First-principles data

| formula | space group | system | theory | average volume per atom [Å^3/atom] | experiment |
|---|---|---|---|---|---|
| rutile HfO2 | P42/mnm | +3% uniaxial strain along [110] | CHGNet 0.3.0 (machine-learned potential) | 13.0 | unstrained HfO2 (P21/c): volume 11.53 Å³/atom (diffraction) |
| AlSc$_{2}$Ga$_{3}$PN$_{5}$ | P3, trigonal | under biaxial strain of +1.5% in the (11$\bar{2}$0) plane | DFT-PBEsol | 13.5 | - |